{"compound": "AlB5N6", "space_group": "P-62m", "system": "+3% uniaxial strain along [1-100], other dimensions held", "method": "GFN1-xTB (tight binding)", "E_strain [meV/atom]": 17.31, "longitudinal stress in uniaxial tension (+) or compression (−) [GPa]": 17.49}
{"compound": "rhombohedral AgBiSe2", "method": "DFT-r2SCAN", "ΔEf [eV/atom]": -0.32, "measured": "AgBiSe2 (P-3m1): formation enthalpy -94.1 kJ/mol (298 K, EMF)"}
{"compound": "L12 LuAl3", "space_group": "Pm-3m", "method": "DFT-PBE", "remark": "doubtful", "Fermi-surface average of vF [10⁵ m/s]": 7.047}
{"compound": "valentinite (Sb2O3)", "method": "MACE-MPA-0 (machine-learned potential)", "cell volume per atom [A^3/atom]": 18.8, "measured": "volume 16.56 Å³/atom (diffraction)"}
{"compound": "Pb2SnHf3O9", "space_group": "P4/mmm", "method": "DFT-PBEsol", "ΔEf [eV/atom]": -2.56}
{"compound": "Pt2Cu3Al5", "space_group": "P4/mmm", "method": "EAM (force field)", "remark": "doubtful: it relaxed to a cell whose proportions differ from the given one's by over 8%", "lowest zone-center optical phonon frequency (negative if imaginary) [cm⁻¹]": 54.95}
{"compound": "CdAs", "space_group": "P63mc", "method": "DFT-PBE", "density of electronic states g(E) within roughly 0.2 eV on either side of the Fermi level [states/eV per atom]": 0.543, "Fermi-surface average of vF [10⁵ m/s]": 6.174, "ΔE relative to Pbca [meV/atom]": 252.7}
{"compound": "Cd2STe", "space_group": "P3m1", "method": "DFT-PBEsol", "theoretical density [g/cm3]": 5.499, "avg. NN distance rNN [Å]": 2.592, "cell length a [Å]": 4.338, "c [Å]": 7.126, "mean distance between the cadmium site and the 4 closest atoms [Å]": 2.668}
{"compound": "ReFe3N", "space_group": "Pm-3m", "method": "DFT-PBEsol", "theoretical density [g/cm3]": 11.65, "avg. NN distance rNN [Å]": 2.026, "cell length a [Å]": 3.743, "mean distance between the rhenium site and the 12 closest atoms [Å]": 2.646}
{"compound": "Mg2CdZn3O6", "space_group": "P3m1", "system": "-1.2% biaxial strain in the (11-20) plane", "method": "r2SCAN+D4", "average electron effective mass [m₀]": 0.29}
{"compound": "MgZnO2", "space_group": "R-3m", "system": "-1% biaxial strain in the (0001) plane", "method": "DFT-PBE", "remark": "without LO-TO splitting", "highest-frequency Γ mode without LO–TO splitting [cm⁻¹]": 539}
{"compound": "GeSc2Te4", "system": "two-dimensional structure, +0.8% uniaxial strain along a shortest lattice vector", "method": "WC", "VBM depth below vacuum [eV]": 5.35}
{"compound": "LiPSe2", "space_group": "Cc", "method": "PET-OMAD-S+D3(BJ) (machine-learned potential)", "incompressibility [GPa]": 37}
{"compound": "Ca6PBiCl6", "space_group": "P4/mmm", "method": "DFT-r2SCAN", "calculated smallest valence-to-conduction band gap at the same k-point [eV]": 2.058}
{"compound": "RhCo", "space_group": "R-3m", "method": "DFT-PBE", "ΔEf [eV/atom]": 0.07}
{"compound": "La2FeAlO6", "space_group": "Fm-3m", "system": "at 7.5 GPa", "method": "PBEsol+U", "magnetic moment per atom [μB/atom]": 0.50}